r2SCAN+D3 gives La4InSbS9 (space group P41212) a ΔE$_{f}$ of -1.91 eV per atom. revPBE predicts that lutetium monosilicide (LuSi) (space group Cmcm) has a ΔE$_{f}$ of -0.76 eV per atom. revTPSS predicts that ZrCuRbS$_{3}$ (space group Cmcm) has a ΔE$_{f}$ of -1.31 eV per atom. LAK gives orthorhombic Ag2SO4 (space group Fddd) a ΔE$_{f}$ of -1.14 eV per atom. As measured, it has a formation enthalpy of -716.4 kJ/mol (298 K). rVV10 gives B33 HfPt (space group Cmcm) a ΔE$_{f}$ of -1.08 eV per atom. Measurements on it find a formation enthalpy of -226 kJ/mol (experimental value quoted from Gachon et al.). PET-OMat (a learned potential that was trained on PBE), at its own relaxed structure and not DFT's predicts that dicobalt boride (Co$_{2}$B) (space group I4/mcm) has a ΔE$_{f}$ of -0.26 eV per atom. DFT-PBE predicts that higher manganese silicide Mn$_{15}$Si$_{26}$ has a ΔE$_{f}$ of -0.41 eV per atom. r2SCAN+D4 gives B19 TiPt (space group Pmma) a ΔE$_{f}$ of -0.99 eV per atom. r2SCANh gives Dy2S3 (space group Pnma) a ΔE$_{f}$ of -2.44 eV per atom. r2SCAN+D3 predicts that cubic cesium lead trichloride (space group Pm$\bar{3}$m) has a ΔE$_{f}$ of -1.81 eV per atom. DFT (r2SCAN) predicts that K2Zn(CN)4 (space group Fd-3m) has a ΔE$_{f}$ of -0.20 eV per atom. In the lab, K2Zn(CN)4 (Fd-3m) shows a formation enthalpy of -100 kJ/mol (298 K). r2SCAN+rVV10 predicts that paraelectric antimony sulfide iodide (space group Pnma) has a ΔE$_{f}$ of -0.38 eV per atom. When SbSI (phase not stated) is measured, the formation enthalpy is -25.4 kcal/mol, or -0.367 eV/atom (vapour pressure measurement). MS2 gives chromium(III) oxide chloride (CrOCl) (space group Pmmn) a ΔE$_{f}$ of -1.92 eV per atom. In experiments on it, the formation enthalpy is -139 kcal/mol. HSE06+D3 predicts that beta-beryllium diiodide has a ΔE$_{f}$ of -0.62 eV per atom. When BeI2 (phase not stated) is measured, the formation enthalpy is -192.5 kJ/mol (298.15 K). r2SCAN0 gives AgYbGe (space group P$\bar{6}$2m) a ΔE$_{f}$ of -0.62 eV per atom. r2SCAN+D3 gives LiI (space group Fm-3m) a ΔE$_{f}$ of -1.38 eV per atom. When it is measured, the formation enthalpy is -271 kJ/mol (cubic). vdW-DF2 gives CuFeS2 (space group I-42d) a ΔE$_{f}$ of -0.51 eV per atom. Experiment gives it a formation enthalpy of -194.9 kJ/mol (chalcopyrite, 298.15 K). HSE06+D3 gives praseodymium scandium oxide (PrScO$_{3}$) (space group Pnma) a ΔE$_{f}$ of -3.72 eV per atom. DFT-PBEsol predicts that antimony sulfide bromide (SbSBr) (space group Pnma) has a ΔE$_{f}$ of -0.46 eV per atom. DFT (r2SCAN) predicts that Sr2ZnSn2OS6 (space group P-421m) has a ΔE$_{f}$ of -1.41 eV per atom. MACE-MPA-0 (a learned potential that was trained on PBE), at its own relaxed structure and not DFT's predicts that zinc selenite (ZnSeO$_{3}$) (space group Pbca) has a ΔE$_{f}$ of -1.03 eV per atom. In the lab, ZnSeO3 (phase not stated) shows a formation enthalpy of -155.9 kcal/mol, or -1.352 eV/atom (298 K). LAK predicts that tolbachite (CuCl2) (space group C2/m) has a ΔE$_{f}$ of -0.93 eV per atom. In the lab, CuCl2 (C2/m) shows a formation enthalpy of -220.1 kJ/mol (298 K). B3LYP gives rock-salt caesium fluoride a ΔE$_{f}$ of -2.82 eV per atom. In experiments on it, the formation enthalpy is -553.5 kJ/mol (cubic, 298 K). HSE06+D3 gives Al$_{20}$V$_{2}$La (space group Fd$\bar{3}$m) a ΔE$_{f}$ of -0.25 eV per atom.